First-principles data

At the r2SCAN+U level, Cr$_{2}$Mn$_{3}$O$_{8}$ in C2/m shows a highest spin moment in any atom-centred sphere of 3.27 μB.
According to DFT (r2SCAN), Pt$_{9}$FeZr$_{2}$ in P4/mmm has a highest spin moment in any atom-centred sphere of 3.68 μB.
According to DFT (r2SCAN), CrPt4CuGa2 in P4/mmm has a highest spin moment in any atom-centred sphere of 3.36 μB.
According to DFT (r2SCAN), Ba2SrIr3O12 in Cm has a highest spin moment in any atom-centred sphere of 0.47 μB.
According to DFT (r2SCAN), Mn in Im$\bar{3}$m has a highest spin moment in any atom-centred sphere of 3.83 μB. As measured, Mn (I-43m) has an ordered moment of 0.6 μB (for Mn).
According to DFT (r2SCAN), AlZn$_{6}$Mn in P4/mmm has a highest spin moment in any atom-centred sphere of 3.71 μB.
At the r2SCAN+rVV10 level, UNa$_{3}$Te$_{4}$ in P2/c shows a highest spin moment in any atom-centred sphere of 1.72 μB.
At the DFT (r2SCAN) level, Cr6CN3 in R3 shows a highest spin moment in any atom-centred sphere of 1.83 μB.